Calculated properties

- tetragonal MgIn (space group No. 123): PET-OMat-S (machine-learned potential) (remark: doubtful: it relaxed to a cell whose proportions differ from the given one's by over 8%) volume 23.5 Å³ per atom; vs measured: volume = 23.03 Å³/atom (diffraction)
- AlN (space group F-43m): LDA volume 10.2 Å³ per atom; vs measured: AlN (P63mc): volume = 10.43 Å³/atom (diffraction)
- Li2VO2F (space group C2/m): PBEsol volume 8.2 Å³ per atom
- In4AlP3Sb2 (space group Cm): SevenNet-0 (machine-learned potential) volume 28.7 Å³ per atom